First-principles data

NiRuP [F-43m]
functional: DFT (r2SCAN)
average QTAIM atomic volume of Ni: 10.7 Å³
average QTAIM atomic volume of Ru: 15.1 Å³
average QTAIM atomic volume of P: 12.3 Å³

Zr$_{5}$Zn$_{4}$Si$_{4}$ [I4/m]
functional: DFT (r2SCAN)
wavelength of the dip in reflectivity: 570 nm
reflectance at the dip: 48 %

La11Pd4Ga9 [Cmmm]
functional: DFT (r2SCAN)
calculated energy gap: 0.0 eV

cubic perovskite CsYbF$_{3}$
functional: DFT (r2SCAN)
average QTAIM atomic volume of Cs: 33.8 Å³
average QTAIM atomic volume of Yb: 14.8 Å³
average QTAIM atomic volume of F: 16.1 Å³

TeOF$_{2}$ [P2$_{1}$]
functional: DFT (r2SCAN)
B/G ratio: 1.53
longitudinal sound velocity: 2.84 km s⁻¹
shear-wave speed c$_{s}$: 1.68 km s⁻¹
mean sound speed: 1.86 km s⁻¹
θ$_{D}$: 223 K
κ$_{ph}$,min: 0.56 W/(m·K)

RbPbCrF$_{6}$ [P3]
functional: r2SCAN+U
enthalpy of formation: -2.9 eV per atom

Ca4ScAg5 [P4/mmm]
functional: DFT (r2SCAN)
remark: metallic, and in good metals electrons carry most of the heat
B/G ratio: 2.47
longitudinal sound velocity: 3.72 km s⁻¹
shear-wave speed c$_{s}$: 1.91 km s⁻¹
mean sound speed: 2.14 km s⁻¹
θ$_{D}$: 221 K
κ$_{ph}$,min: 0.51 W/(m·K)

K$_{2}$Ta$_{2}$O$_{3}$F$_{6}$ [Pnma]
functional: DFT (r2SCAN)
electron effective mass along the b axis: 0.85 m_0

TaFeNiRu [Pmmm]
functional: DFT (r2SCAN)
μ_0M_s: 0.58 T
spin polarisation at the Fermi level: -54 %

Ce$_{4}$N$_{2}$Te$_{3}$ [C2/m]
functional: hybrid DFT (HSE06)
calculated E$_{g}$ (direct): 1.07 eV

FeSi$_{2}$O$_{6}$ [C2/c]
functional: r2SCAN+U+rVV10
bulk modulus B$_{0}$: 49 GPa

Ra$_{2}$LuPuO$_{6}$ [Fm$\bar{3}$m]
functional: r2SCAN+U
n(Lu 5d) per atom summed over filled states: 1.3
occupied Lu 5d band center relative to the valence band maximum: -2.67 eV
n(Lu 4f) per atom summed over filled states: 14
occupied Lu 4f band center relative to the valence band maximum: -1.88 eV
n(Pu 6d) per atom summed over filled states: 1.7
occupied Pu 6d band center relative to the valence band maximum: -3.13 eV

ScZrIr$_{6}$ [P4/mmm]
functional: DFT (r2SCAN)
nearest-neighbour Ir–Ir distance: 2.77 angstrom
minimum Sc–Ir interatomic distance: 2.77 angstrom
minimum Zr–Ir interatomic distance: 2.79 angstrom

ScMgPd [I4mm]
functional: DFT (r2SCAN)
D(E$_{F}$): 0.35 per eV per atom

CeNpN2Te [I4mm]
functional: DFT (r2SCAN)
magnetization M: 0.0 μB per atom

CaThP$_{2}$ [R$\bar{3}$m]
functional: r2SCAN with spin–orbit coupling
spin-orbit-induced spin splitting in the valence band: 0.00 meV
spin-splitting coefficient α$_{VB}$: 0.00 eV Å
spin-orbit-induced spin splitting in the conduction band: 0.00 meV
linear spin-splitting coefficient of the conduction band: 0.00 eV Å

LaRh3Si2 [Imma]
functional: DFT (r2SCAN)
mean atoms-in-molecules (AIM) charge on La: 1.58 e
mean atoms-in-molecules (AIM) charge on Rh: -0.87 e
mean atoms-in-molecules (AIM) charge on Si: 0.51 e

NaPb$_{2}$SbBr$_{8}$ [P2/m]
functional: r2SCAN+rVV10 shifted to the HSE06 gap
long-wavelength refractive index: 2.24
optical permittivity ε$_{opt}$: 5.00
real refractive index (589 nm): 2.41
static electronic birefringence: 0.024
Δn(589 nm): 0.064
Abbe number V$_{d}$: 7.8

ErVO4 [I41/a]
functional: DFT (r2SCAN)
atomic volume: 11 Å^3/atom
measured: ErVO4 (I41/amd): volume 13.17 Å³/atom (diffraction)

TaNiSe$_{2}$ [P2$_{1}$/c]
functional: r2SCAN+rVV10
electric field gradient (EFG) V$_{zz}$ at nickel nuclei: 2.73 ×10²¹ V/m²
nickel electric field gradient (EFG) asymmetry parameter: 0.80
absolute value of the nuclear quadrupole coupling constant of nickel: 10.7 MHz
highest ν$_{NQR}$(Ni): 5.89 MHz
electric field gradient (EFG) V$_{zz}$ at tantalum nuclei: 22.0 ×10²¹ V/m²
tantalum electric field gradient (EFG) asymmetry parameter: 0.43

La$_{2}$CoIr$_{3}$P$_{4}$ [P$\bar{4}$m2]
functional: DFT (r2SCAN)
atomic volume: 17 Å^3/atom

Ca$_{2}$Pt$_{3}$CuGa$_{4}$ [P$\bar{4}$m2]
functional: DFT (r2SCAN)
mean atoms-in-molecules (AIM) charge on Ca: 1.46 e
mean atoms-in-molecules (AIM) charge on Pt: -1.43 e
mean atoms-in-molecules (AIM) charge on Cu: -0.18 e
mean atoms-in-molecules (AIM) charge on Ga: 0.39 e

Sc8As3PTe4 [R-3m]
functional: DFT (r2SCAN)
N_3d(E$_{F}$) of Sc in states/(eV·Sc atom): 0.81
N_4s(E$_{F}$) of As in states/(eV·As atom): 0.004
N_4p(E$_{F}$) of As in states/(eV·As atom): 0.056
N_3p(E$_{F}$) of P in states/(eV·P atom): 0.047
N_5s(E$_{F}$) of Te in states/(eV·Te atom): 0.004
N_5p(E$_{F}$) of Te in states/(eV·Te atom): 0.082

V$_{2}$W$_{3}$ [P$\bar{1}$]
functional: DFT (r2SCAN)
absorptive part of the interband relative permittivity at 0.5 eV: 89
absorptive part of the interband relative permittivity at 0.75 eV: 47
absorptive part of the interband relative permittivity at 1 eV: 35
absorptive part of the interband relative permittivity at 1.25 eV: 31
absorptive part of the interband relative permittivity at 1.5 eV: 29
absorptive part of the interband relative permittivity at 2 eV: 24